Computed values

With PBE, we obtain for CsNaPt (space group Pnma) an atomic volume of 32 Å3/atom.

With r²SCAN+U, we obtain for Rb₂KFeF₆ (space group P2₁/c) an atomic volume of 17 Å3/atom. In the lab, Rb2KFeF6 (Fm-3m) shows a volume of 17.44 Å³/atom (293 K, diffraction).

With PBE, we obtain for Gd2O3 (space group Pnma) an atomic volume of 15 Å3/atom. In experiments on Gd2O3 (Ia-3), the volume is 15.70 Å³/atom (diffraction).

Calculations on Co2Pt (space group C2/c) with r2SCAN yield an atomic volume of 12 Å3/atom.

Calculations on CsCoO₂ (space group I4̄2d) with HSE06 yield an atomic volume of 18 Å3/atom.

With r²SCAN+U, we obtain for CoMnFeO₄ (space group Imma) an atomic volume of 11 Å3/atom.

With r2SCAN, we obtain for TiTaC2 (space group P63/mmc) an atomic volume of 11 Å3/atom.

Calculations on Fe₃NiBeSi₃ (space group R3) with r2SCAN yield an atomic volume of 11 Å3/atom.

Calculations on K₄LiIO₆ (space group C2/m) with PBE yield an atomic volume of 16 Å3/atom. Measurements on K4LiIO6 (Pbca) find a volume of 15.27 Å³/atom (diffraction).

Calculations on SiOS (space group R3̄) with r2SCAN yield an atomic volume of 21 Å3/atom.

Calculations on FeF₃ (space group Cmmm) with r²SCAN+U yield an atomic volume of 15 Å3/atom. Measurements on FeF3 (R-3c) find a volume of 12.98 Å³/atom (diffraction).

With PBE, we obtain for Rb4EuSi2Se6 (space group C2) an atomic volume of 33 Å3/atom.

Calculations on KYBe4N4 (space group I4/mcm) with r²SCAN+rVV10 yield an atomic volume of 12 Å3/atom.

Calculations on PdO (space group Fm3̄m) with r2SCAN yield an atomic volume of 11 Å3/atom. In the lab, PdO (P42/mmc) shows a volume of 12.23 Å³/atom (diffraction).

With PBE, we obtain for ZrRhGa (space group P6̄2m) an atomic volume of 17 Å3/atom.

Calculations on UCo₄B (space group P6/mmm) with r2SCAN yield an atomic volume of 12 Å3/atom.

With r²SCAN+U, we obtain for Bi₂FeO₂F₄ (space group P2₁/c) an atomic volume of 14 Å3/atom.

Calculations on AgAuF₈ (space group P1̄) with PBE yield an atomic volume of 16 Å3/atom.

With r²SCAN+rVV10, we obtain for KNa2BiF6 (space group Pmn21) an atomic volume of 15 Å3/atom.

With r2SCAN, we obtain for V3Ni (space group Pm-3n) (no spin) an atomic volume of 12 Å3/atom.

Calculations on Cd₂As₃I (space group C2/c) with r²SCAN+rVV10 yield an atomic volume of 27 Å3/atom. When it is measured, the volume is 26.35 Å³/atom (diffraction).

With r2SCAN, we obtain for DyCuF6 (space group I4/m) an atomic volume of 16 Å3/atom.

With r2SCAN, we obtain for K2NaTlF6 (space group Fm-3m) an atomic volume of 16 Å3/atom.

With r2SCAN, we obtain for Ca₃SiH₂ (space group Pnma) an atomic volume of 20 Å3/atom.

With r2SCAN, we obtain for NiAuGe₂ (space group P3̄m1) an atomic volume of 16 Å3/atom.

With r2SCAN, we obtain for cubic BaZrO₃ an atomic volume of 15 Å3/atom. In experiments on it, the volume is 14.73 Å³/atom (diffraction).

Calculations on CrWCl₆ (space group P3̄1m) with r²SCAN+U+rVV10 yield an atomic volume of 24 Å3/atom.

With PBE, we obtain for Ta2ReRu (space group Fm-3m) an atomic volume of 16 Å3/atom.

With r2SCAN, we obtain for Ba₈LaCo (space group P3̄m1) an atomic volume of 56 Å3/atom.

Calculations on TcAl₄ (space group Cm) with r2SCAN yield an atomic volume of 15 Å3/atom.

With r²SCAN+rVV10, we obtain for 6R-CaSi2 (space group R-3m) an atomic volume of 22 Å3/atom. When CaSi2 (P-3m1) is measured, the volume is 22.25 Å³/atom (diffraction).

With r2SCAN, we obtain for NiZr2S4 (space group C2/m) an atomic volume of 18 Å3/atom.